- ZnMnO₃ (zinc manganese oxide) (space group Cmcm): r2SCAN maximum local spin moment 2.284 μ_B
- InZnVF6 (space group P312), spins ferromagnetic: WC maximum local spin moment 1.825 μ_B
- CuSnO₂ (copper tin oxide) (space group C2/m), (010) biaxial strain, ε∥ = -4.5%, ε⊥ = 0: r2SCAN+D3(BJ) maximum local spin moment 0.612 μ_B, mean in-plane normal stress in the tension-positive convention -6.528 GPa
- FeCo₂PtN (iron cobalt platinum nitride) (space group P4/mmm): HSE12 maximum local spin moment 3.384 μ_B
- Sr₂FeAsO₆ (space group I4/m), alternating spin-up and spin-down (110) planes: HSE06 maximum local spin moment 4.168 μ_B, optical transition energy (median) 9.505 eV
- VTe₂ (vanadium telluride) (space group P6₃mc), at 0.5 GPa: r2SCAN+rVV10 (remark: doubtful) maximum local spin moment 1.582 μ_B
- Na₂SrMnP₂O₈ (space group P-3m1), keeping the Na₂BaMnP₂O₈ lattice: r2SCAN maximum local spin moment 4.581 μ_B
- Na₂AuCoO₄ (sodium gold cobalt oxide) (space group Pm), -1% (100) biaxial strain: PBEsol maximum local spin moment 1.490 μ_B, total energy per atom referenced to zero strain 1.106 meV per atom, mean in-plane normal stress in the tension-positive convention -1.002 GPa
- Mg₂CrTaN₄ (magnesium chromium tantalum nitride) (space group P2/m), under uniaxial strain of -1.5% in the [100] direction: r2SCAN maximum local spin moment 2.707 μ_B, total energy per atom referenced to zero strain 3.210 meV per atom, longitudinal stress in uniaxial tension (+) or compression (−) -6.666 GPa
- CuV2O6 (space group P-1): HSE06 maximum local spin moment 0.769 μ_B [observed: ordered moment 0.72 μB (for Cu, assuming one of two possible magnetic structures, extrapolated to 0 K, by neutron diffraction, on a powder)]
- intermetallic Sc₄CoCu₃ (space group P4/mmm), -3.6% (001) biaxial strain: r2SCAN (remark: doubtful) maximum local spin moment 1.174 μ_B, total energy per atom referenced to zero strain 18.11 meV per atom
- NaMnSnO₄ (sodium manganese tin oxide) (space group Cmcm): r2SCAN maximum local spin moment 3.770 μ_B
- MnZnGa₄O₈ (manganese zinc gallium oxide) (space group F-43m): HSE03 maximum local spin moment 4.523 μ_B
- CoAl2SO8 (space group Cmmm), -0.8% biaxial strain in the (001) plane: HSE06 maximum local spin moment 0.885 μ_B, total energy per atom referenced to zero strain 1.792 meV per atom, mean in-plane normal stress in the tension-positive convention -3.869 GPa
- Rb₂MnF₅ (rubidium manganese fluoride) (space group P4/mmm), keeping the Cs₂MnF₅ lattice: HSE06 maximum local spin moment 3.774 μ_B [observed: Rb2MnF5 (P4/mmm): ordered moment 3.3 μB (for Mn, give or take 0.1, by neutron diffraction, on a powder)]
- CuFeF₄ (copper iron fluoride) (space group Pbcn): PBE+U maximum local spin moment 3.810 μ_B
- NiRhF₆ (nickel rhodium fluoride) (space group R-3): HSE06 maximum local spin moment 1.789 μ_B
- Sr₂CuF₆ (strontium copper fluoride) (space group Cmce), +1% axial strain along [100] at fixed cross-section: PBEsol maximum local spin moment 0.700 μ_B, total energy per atom referenced to zero strain 0.350 meV per atom, longitudinal stress in uniaxial tension (+) or compression (−) 1.293 GPa
- HfTaV₂O₆ (hafnium tantalum vanadium oxide) (space group R3), keeping the TiTaV₂O₆ lattice: HSE06 maximum local spin moment 2.504 μ_B
- Mg₄MnCd₃S₄Te₄ (space group Cm), under uniaxial strain of +3% in the [010] direction: AM05 maximum local spin moment 4.440 μ_B
- C8H32B6CrO2 (space group P21/c), at 6 GPa: r2SCAN+SOC (remark: not the ground state; doubtful: the run may have ended in a false, metastable or unconverged electronic or spin state) maximum local spin moment 1.971 μ_B, max. abs. orbital moment on a single atom 0.009 μ_B
- VSn₂PtS₈ (vanadium tin platinum sulfide) (space group P-3m1): r2SCAN+SOC maximum local spin moment 1.353 μ_B, max. abs. orbital moment on a single atom 0.019 μ_B
- Ca₅MnSe₆ (calcium manganese selenide) (space group C2/m): r2SCAN maximum local spin moment 4.499 μ_B
- Cu₂CoI₄ (copper cobalt iodide) (space group Fmm2), +1.5% (001) biaxial strain: r2SCAN maximum local spin moment 2.399 μ_B, optical transition energy (median) 5.378 eV, total energy per atom referenced to zero strain 1.165 meV per atom, mean in-plane normal stress in the tension-positive convention 0.417 GPa